First-principles data

chalcopyrite AgGaTe2, (110) biaxial strain, ε = -1.5% / DD-r2SCANH / calculated energy gap 1.34 eV; vs experiment: unstrained AgGaTe2 (chalcopyrite, I-42d): band gap = 1.32 eV (direct)
orthorhombic ZnBiI (space group Cmcm), under uniaxial strain of -1.6% in the [001] direction / r2SCAN+D3(BJ) (remark: without LO-TO splitting) / maximum zone-center phonon frequency (no LO-TO splitting) 191 cm⁻¹
h-BN, under an applied pressure of 2 GPa / rev-vdW-DF2 (remark: doubtful) / κph ∥ c at 300 K 11.42 W/(m·K); vs experiment: BN (P63/mmc) at ambient pressure: thermal conductivity = 4.8 W/(m K) (along c, 295 K, time-domain thermoreflectance)
Mo2O2BrCl7 (space group P1) / rVV10 (remark: doubtful) / direction-averaged hole mass mh (harmonic mean) 4.244 m₀
monoclinic In3GaAl2P4As2 (space group Cm) / DFT (PBEsol) / bulk elastic modulus 71 GPa
zinc-blende MgSe (space group F-43m) / DFT-LDA / calculated energy gap 2.40 eV; vs experiment: band gap = 4.0 eV (zincblende)
rhombohedral AcKSe2 (space group R-3m) / DFT (PBEsol) / formation energy per atom -1.78 eV atom⁻¹
trigonal IrAg2CuAl4 (space group P3m1), under uniaxial strain of +1.6% in the [11-20] direction / PET-MAD-S 1.6 (machine-learned potential) / volume 15.8 Å³/atom
CsNaLi2Se2 (space group P4mm) / DFT (PBEsol) / electron band mass 0.27 m₀
tetragonal VAu (space group P4/mmm) / r2SCAN meta-GGA / volume 15.2 Å³/atom
triclinic CaMg2ZnBi2N6 (space group P1) / DFT-LDA (remark: doubtful: the gap is so narrow that the bands may be inverted) / direction-averaged hole mass mh (harmonic mean) 0.889 m₀
rhombohedral NaSbSSe (space group R3m) / PET-OMAD-S (machine-learned potential) / second-order elastic constant C44 10.98 GPa / Poisson's ratio (Voigt–Reuss–Hill average) 0.307 / polycrystalline longitudinal sound velocity 3.760 km/s / speed of sound (shear waves, polycrystal) 1.985 km/s / elastic Debye temperature θD 228.1 K
Hg3S2Se (space group Immm) / r2SCAN meta-GGA / calculated energy gap 0.00 eV
rhombohedral AlNi (space group R-3m) / HSE06 hybrid DFT / calculated energy gap 0.00 eV; vs experiment: AlNi (CsCl structure, Pm-3m): band gap = 0 eV (metallic, no gap)
tetragonal ordered CoS0.5Te0.5 (space group P-4m2) / r2SCAN meta-GGA / volume 17.5 Å³/atom
trigonal Hf2SnS3Se3 (space group P3m1), (0001) biaxial strain, ε = +1.5% / HSE06+D3(BJ) / calculated smallest valence-to-conduction band gap at the same k-point 2.097 eV / energy relative to the unstrained structure 4.899 meV atom⁻¹ / mean in-plane normal stress in the tension-positive convention 2.372 GPa
cubic AgCuSb (space group F-43m) / BEEF-vdW / bulk elastic modulus 68 GPa
Sr2Cd4AlInSi2 (space group C2) / DFT (PBEsol) / calculated energy gap 0.00 eV
trigonal ZrMn2O6 (space group P-31m), under an applied pressure of 2.5 GPa / r2SCAN0 (remark: not the ground state) / largest single-site spin moment (m_max) 2.925 μ_B
InAlPAs (space group Pmm2) / PET-OMAD-S (machine-learned potential) (remark: without LO-TO splitting) / maximum zone-center phonon frequency (no LO-TO splitting) 397 cm⁻¹
tetragonal HfV2O4 (space group I41/amd) / HSE06 hybrid DFT / calculated smallest valence-to-conduction band gap at the same k-point 3.470 eV / largest single-site spin moment (m_max) 2.248 μ_B
tetragonal Al4P2AsSb (space group P-4m2) / HSE06 hybrid DFT / calculated smallest valence-to-conduction band gap at the same k-point 1.546 eV
Ga2Al2As3Sb (space group Cmm2) / DFT (PBEsol) / polycrystalline longitudinal sound velocity 4.985 km/s / speed of sound (shear waves, polycrystal) 2.845 km/s / elastic Debye temperature θD 325.4 K
Ta3Ni (space group Pm-3n) / EAM (force field) / Poisson's ratio (Voigt–Reuss–Hill average) 0.371 / polycrystalline longitudinal sound velocity 3.554 km/s / speed of sound (shear waves, polycrystal) 1.608 km/s / elastic Debye temperature θD 211.8 K
cubic spinel CdV2O4 / DFT (PBEsol) (remark: not the ground state) / volume 11.5 Å³/atom; vs experiment: volume = 11.74 Å³/atom (diffraction)
K2RbIrH6 (space group Fm-3m) / DFT-LDA / formation energy per atom -0.49 eV atom⁻¹
trigonal Sc2O (space group P-3m1) / HSE06 hybrid DFT (remark: doubtful: it includes the strain energy of another functional's geometry) / formation energy per atom -1.99 eV atom⁻¹
rhombohedral Mg2In2O5 (space group R3m) / rev-vdW-DF2 / calculated smallest valence-to-conduction band gap at the same k-point 1.754 eV
rhombohedral Ga2Al5P4Sb3 (space group R3m), (11-20) biaxial strain, ε = +1.5% / HSE06 hybrid DFT / calculated energy gap 0.38 eV
cubic Cu3PTe4 (space group P-43m) / PET-OMat-S (machine-learned potential) / polycrystalline longitudinal sound velocity 3.697 km/s / speed of sound (shear waves, polycrystal) 1.786 km/s / elastic Debye temperature θD 201.3 K
rhombohedral CsOsF6 (space group R-3m), strained +2.4% in shear between [1-100] and [11-20] / MACE-MPA-0 (machine-learned potential) (remark: without LO-TO splitting) / maximum zone-center phonon frequency (no LO-TO splitting) 637 cm⁻¹
tetragonal Y2BiO2 (space group I4/mmm), under uniaxial strain of +4.5% in the [100] direction, other dimensions fixed / HSE06 hybrid DFT (remark: without LO-TO splitting) / maximum zone-center phonon frequency (no LO-TO splitting) 514 cm⁻¹